First-principles data

crystal	symmetry	expt.	theory	volume [Å³/atom]
Ba2SrWO6	C2/m	-	PBE0	15.8
Cs4HfS4	P-42_1c, no. 114	-	DFT (PBE)	40.6
Rb2PtH6	Fm-3m, no. 225	-	r2SCAN+rVV10	16.5
CsLuHf2O6	P-1	-	r2SCAN+rVV10	17.2
As2O3	Pc, no. 7	As2O3 (P21/c): volume 16.34 Å³/atom (298 K, diffraction)	r2SCAN+D4	17.5
LiInSe2	Pna2_1, no. 33	-	DFT (PBE)	27.1
MoMn3B4	Pm, no. 6	-	r2SCAN meta-GGA	9.1
NaAuF4	P4/mcc	NaAuF4 (I4/mcm): volume 13.90 Å³/atom (diffraction)	r2SCAN meta-GGA	14.4